Computed values

Within r2SCAN, PtFe6Ni7 in P4/mmm is found to have a density of electronic states g(E) within roughly 0.4 eV on either side of the Fermi level of 0.703 states/eV per atom, a spin polarization near the Fermi level of -55.96 % and a largest on-site spin moment of 2.930 μB.
Within PBEsol, In5Al3P4Sb4 in R3m (+0.8% biaxial strain in the (0001) plane) is found to have a V/N of 28.1 Å³ per atom.
Within vdW-DF-cx, Li2NiIn in F-43m is found to have a lowest zone-center optical phonon frequency (negative if imaginary) of 155.3 cm^-1.
MgHg3STe3 in Amm2 was studied in PET-OMat-S (machine-learned potential), where its V/N equals 33.7 Å³ per atom.
PbMgLa2O5 in Immm was studied in TASK, where its conduction-band effective mass equals 0.54 m_e.
C2HgN2S2 in C2/m was studied in HSE06+D3, where its V/N equals 20.7 Å³ per atom. In the lab, it shows a volume of 20.12 Å³/atom (diffraction).
BaMn2F6 in P-31m was studied in r2SCAN, where its ΔE_f equals -3.33 eV atom⁻¹.
Within HSE06, LaRuIrAsP in C222 is found to have a V/N of 18.4 Å³ per atom.
Within r2SCAN, YAlN2 in C2/m is found to have a calculated smallest direct gap of 2.082 eV.
Within r2SCAN, Ba3SrTa4Ir4 in I4mm is found to have a ΔE_f of -0.39 eV atom⁻¹.
Within SevenNet-0 (machine-learned potential), YAlTa2O8 in P2 is found to have a V/N of 11.9 Å³ per atom.
Within WC, Y3Pd2Cd in P4/mmm is found to have a density of electronic states g(E) within roughly 0.2 eV on either side of the Fermi level of 0.679 states/eV per atom.